First-principles data

[DFT-HSE06] AlB2-type MgB₂: computed band gap = 0.00 eV; vs measured: band gap 0 eV (a metal, no gap)
[DFT-HSE06] rhombohedral VCl₃ (R3̄, No. 148): computed band gap = 2.58 eV; vs measured: VCl3 (R-3): band gap 2.08 eV (film, 1 layer, 4.3 K, scanning tunnelling spectroscopy)
[DFT-HSE06] monoclinic Sn₂MgSe₃ (C2/c, No. 15): computed band gap = 0.46 eV
[HSE06+D3] triclinic C₄H₈N₃O₄P (P1, No. 1): computed band gap = 4.63 eV
[DFT-HSE06] Ga6AlN2P5 (Cm): computed band gap = 1.73 eV
[HSE06+D3] C8H8ClNO6 (P-1), at 4 GPa: computed band gap = 3.29 eV
[PBEsol+U+SOC] tetragonal ZrY₂O₂ (I4/mmm, No. 139): computed band gap = 0.00 eV
[vdW-DF-cx] Ni3AuSn2 (P63/mmc): computed band gap = 0.00 eV
[r2SCAN+rVV10] monoclinic SnTiS₂Se₂ (C2/m, No. 12), biaxially strained by +1.6% in the (100) plane: computed band gap = 0.00 eV
[rev-vdW-DF2] trigonal Pt₂Sn₂TiSe₁₀ (P3m1, No. 156): computed band gap = 0.00 eV
[DFT-HSE06] trigonal Nb₃HfSi₂C₆ (P3m1, No. 156), lattice fixed to that of HfTi₃Si₂C₆: computed band gap = 0.00 eV
[DD-RSH-CAM+SOC] triclinic GaAlZn₂Ag₂Te₆ (P1, No. 1): computed band gap = 1.24 eV
[DFT-PBEsol] orthorhombic NbTaCuSb₃ (I2₁2₁2₁, No. 24): computed band gap = 0.00 eV
[DFT-HSE06] Al5As4Sb (Imm2), +3.6% biaxial strain in the (001) plane, other dimensions held: computed band gap = 1.72 eV
[DFT-r2SCAN] VF3 (Pm-3m), spins up-up-down-down: computed band gap = 0.00 eV
[M08-HX] tetragonal TiLi₂F₆ (P4₂/mnm, No. 136), P = 6 GPa: computed band gap = 10.84 eV
[DFT-HSE06] tetragonal PtRh₂Sc₃ (P4/mmm, No. 123), (001) in-plane biaxial strain of -3%, no out-of-plane cell relaxation: computed band gap = 0.00 eV
[SCAN+rVV10] tetragonal BiNbTi (P4/nmm, No. 129): computed band gap = 0.00 eV
[DFT-PBEsol] orthorhombic GaZr₃C (Cmcm, No. 63): computed band gap = 0.00 eV
[optB86b-vdW] tetragonal Zn₂PdAgTi₈ (I4/mmm, No. 139): computed band gap = 0.00 eV
[optB88-vdW] Ti2AlN (P63/mmc): computed band gap = 0.00 eV; vs measured: band gap 0 eV (MAX phase, a metal, no gap)
[DFT (LDA)] orthorhombic CS₂ (Pbcn, No. 60), P = 6 GPa: computed band gap = 1.61 eV
[DFT-HSE06] CaMg5As4 (P-3m1): computed band gap = 1.68 eV
[PBEsol+U] trigonal Au₃CoC₆N₆ (P3̄1m, No. 162): computed band gap = 2.94 eV